First-principles data

magnesium germanium nitride in R3m
functional: DFT-PBE
volume: 12.4 Å³/atom

zinc-blende mercury(II) telluride, at 6 GPa
functional: Stillinger-Weber (force field)
volume: 29.9 Å³/atom
experiment: HgTe (F-43m) at ambient pressure: volume 33.85 Å³/atom (diffraction)

As3 B1 Ga2 in I4̄m2
functional: DFT-PBEsol
volume: 19.6 Å³/atom

C1 Si3 in P4̄m2
functional: DFT-r2SCAN
volume: 14.7 Å³/atom

ω-titanium, -0.5% biaxial strain in the (0001) plane
functional: PET-OMat-S (machine-learned potential)
volume: 17.0 Å³/atom
experiment: unstrained Ti (P63/mmc): volume 17.66 Å³/atom (diffraction)

As1 Ga1 In1 N1 in R3m
functional: DFT-r2SCAN
volume: 19.1 Å³/atom

hafnium(III) nitride in P6₃/mmc
functional: PET-OMat-S (machine-learned potential)
volume: 11.7 Å³/atom
experiment: HfN (Fm-3m): volume 11.53 Å³/atom (diffraction)

Al2 Ge2 La1 in P3̄m1
functional: PET-OMat-S (machine-learned potential)
volume: 22.8 Å³/atom
experiment: volume 22.43 Å³/atom (diffraction)